PET-MAD-S 1.6 (machine-learned potential) predicts that Ga$_{4}$Al$_{3}$As$_{7}$ (space group R3) (at 4 GPa) has a volume of 21.7 Å^3/atom.
DFT-PBEsol predicts that Sr$_{2}$Zn$_{3}$Ga$_{4}$Pb (space group P-4m2) (+0.8% uniaxial strain along [110]) has a volume of 21.6 Å^3/atom.
DFT-r2SCAN predicts that YAu4Li2 (space group I4/mmm) has a volume of 18.2 Å^3/atom.
DFT-PBEsol gives MgHg3Te4 (space group R3m) a volume of 34.4 Å^3/atom.
revTPSS predicts that NaLiBeGeSe$_{4}$ (space group I-4) (+1% uniaxial strain along [001]) has a volume of 23.3 Å^3/atom.
DFT-PBEsol predicts that Ti$_{2}$Pt$_{3}$ (space group Cmcm) (+2.4% uniaxial strain along [001]) has a volume of 15.4 Å^3/atom.
PET-OMAD-S+D3(BJ) (machine-learned potential) gives C10H10Cl2HgN6O2 (space group P-1) (at 0.5 GPa) a volume of 10.1 Å^3/atom. Measurements on C10H10Cl2HgN6O2 (P-1) at ambient pressure find a volume of 11.54 Å³/atom (298 K, diffraction).
PET-OMAD-S (machine-learned potential) predicts that σ-Ta$_{2}$Al (space group P4$_{2}$/mnm) has a volume of 16.7 Å^3/atom.
MACE-MPA-0 (machine-learned potential) gives pretulite (scandium(III) phosphate) (+1.6% uniaxial strain along [100]) a volume of 11.0 Å^3/atom. Experiment gives unstrained ScPO4 (I41/amd) a volume of 10.50 Å³/atom (diffraction).
DFT-r2SCAN predicts that Ga (space group R-3m) has a volume of 21.6 Å^3/atom. Measurements on Ga (Cmcm) find a volume of 18.63 Å³/atom (220 K, diffraction).
MACE-MPA-0 (machine-learned potential) predicts that Sr$_{2}$HfTiO$_{6}$ (space group P4mm) has a volume of 13.3 Å^3/atom.
DFT-PBEsol predicts that La$_{7}$YO$_{12}$ (space group Pm) (+1.6% biaxial strain in the (001) plane) has a volume of 15.4 Å^3/atom.
r2SCAN+D3(BJ) predicts that TiSOCl$_{6}$ (space group P-1) (-3% biaxial strain in the (001) plane) has a volume of 23.5 Å^3/atom.
DFT-PBEsol predicts that AuCoO$_{2}$ (space group P6$_{3}$/mmc) (-0.75% uniaxial strain along [0001]) has a volume of 10.8 Å^3/atom.
DFT-HSE06 gives Mg6Zn3HgS2Te8 (space group Cm) (-1% biaxial strain in the (100) plane) a volume of 29.9 Å^3/atom.
revTPSS gives KLaZr$_{2}$O$_{6}$ (space group P4/mmm) a volume of 14.2 Å^3/atom.
DFT-r2SCAN gives Mg$_{2}$SnGeO$_{4}$ (space group Cm) a volume of 12.9 Å^3/atom.
HISS+SOC gives Pd2AuTe6 (space group P-31m) a volume of 24.9 Å^3/atom.
DFT-HSE06 gives Cs2NaZnF6 (space group Fm-3m) (-0.5% biaxial strain in the (111) plane) a volume of 16.9 Å^3/atom.
DFT-PBEsol gives In$_{5}$Al$_{3}$P$_{4}$Sb$_{4}$ (space group R3m) (-0.8% biaxial strain in the (0001) plane) a volume of 27.5 Å^3/atom.
CHGNet 0.3.0 (machine-learned potential) gives Pb3SnTe4 (space group C2/m) (-0.5% biaxial strain in the (001) plane) a volume of 34.7 Å^3/atom.
vdW-DF-cx predicts that Ca8Rh (space group Fm-3m) has a volume of 37.3 Å^3/atom.
EAM (force field) gives TiNiCo6 (space group I4/mmm) a volume of 11.9 Å^3/atom.
DFT-HSE06 predicts that Cu$_{6}$InGe (space group P4/mmm) has a volume of 13.5 Å^3/atom.
DFT-PBEsol predicts that Ga4Al3P3Sb4 (space group R3m) has a volume of 25.1 Å^3/atom.
DFT-HSE06 predicts that Hf$_{3}$Pt$_{2}$NiAl$_{3}$ (space group P-62m) has a volume of 16.8 Å^3/atom.
DFT-PBEsol gives Pb$_{3}$ZrTiSnO$_{9}$ (space group Cm) (-0.5% biaxial strain in the (010) plane) a volume of 13.5 Å^3/atom.
rev-vdW-DF2 predicts that MoReTe$_{4}$ (space group P-6m2) has a volume of 25.5 Å^3/atom.
GFN1-xTB (tight binding) gives zinc-blende GaN (space group F-43m) (+0.8% uniaxial strain along [110]) a volume of 13.0 Å^3/atom. Experimentally, unstrained GaN (P63mc) has a volume of 11.52 Å³/atom (diffraction).
rev-vdW-DF2 gives SnNS3 (space group R-3) a volume of 19.9 Å^3/atom.
DFT-HSE06 predicts that Ba$_{2}$Ag$_{2}$ZnO$_{2}$Se$_{2}$ (space group I4/mmm) has a volume of 20.1 Å^3/atom.
DFT-PBEsol predicts that RuGe (space group P6$_{3}$/mmc) (started as NiAs type) has a volume of 15.2 Å^3/atom.